Computed values

Crystal & Space group & System & measured & Functional & Remark & Result \\
\hline
CaBa4O5 & I4/mmm & (100) in-plane biaxial strain of +1.6%, no out-of-plane cell relaxation & - & DFT-PBE & - & conduction-band effective mass 0.53 m_e \\
GaScCu2O4 & P-3m1 & - & - & GW (G₀W₀@PBE) & - & theoretical band gap 2.23 eV \\
PtSSe & Cm & Cm order & - & DFT (LDA) & doubtful: it includes the strain energy of another functional's geometry & energy relative to the P3m1 ordering 1.878 meV/atom \\
cubic PbTiO3 & Pm-3m & - & - & B3PW91 & - & theoretical lowest direct band-gap energy E_dir 2.993 eV \\
Ti4FeMnO8 & F-43m & biaxially strained by -2% in the (001) plane & - & DFT-PBEsol & - & average volume per atom 10.6 A^3/atom \\
KFe2S6 & Fd-3m & - & - & DFT-PBE & not the ground state & total magnetic moment per atom 0.44 μ_B/atom \\
Sn4PbS5 & I4/mmm & - & - & DFT-PBEsol & - & average volume per atom 24.0 A^3/atom \\
TiWSi4 & F222 & +0.8% biaxial strain in the (001) plane & - & DFT-PBEsol & - & average volume per atom 13.7 A^3/atom \\
CdPbS2O6 & Pm & - & - & PBE0@PBE & - & theoretical lowest direct band-gap energy E_dir 5.384 eV \\
NbNi2Ga & P4/mmm & - & NbNi2Ga (Fm-3m): band gap = 0 eV (a metal, no gap) & PW91 & - & theoretical band gap 0.00 eV \\
Pt2Ti2S7Se & Cm & keeping the Sn2Pt2S7Se lattice & - & DFT-PBE & - & average distance from each atom to its closest neighbor 2.382 Å; mean distance d_avg of the 6 nearest atoms from the Ti site 2.549 Å \\
Cu2ClI & R-3m & - & - & DFT-PBEsol & - & average volume per atom 19.3 A^3/atom \\
V2NbHfO8 & C2/m & - & - & DFT-PBE & - & formation energy per atom -2.70 eV/atom \\
GaInSSe & Pm & - & - & PBE+D3(BJ) & - & theoretical band gap 0.70 eV \\
Al2GaP3 & P3m1 & biaxially strained by -0.8% in the (0001) plane & - & PBEsol+D3 & - & theoretical lowest direct band-gap energy E_dir 2.313 eV \\
BaSrTi2O6 (BST50) & P4/mmm & ordered, space group P4/mmm, 33% unlike pairs & - & DFT-PBEsol & doubtful: the cells may differ in a second way, such as a distortion that only some of them made, so their differences needn't come from the stated change & density ρ 5.673 g/cm3; average distance from each atom to its closest neighbor 2.119 Å \\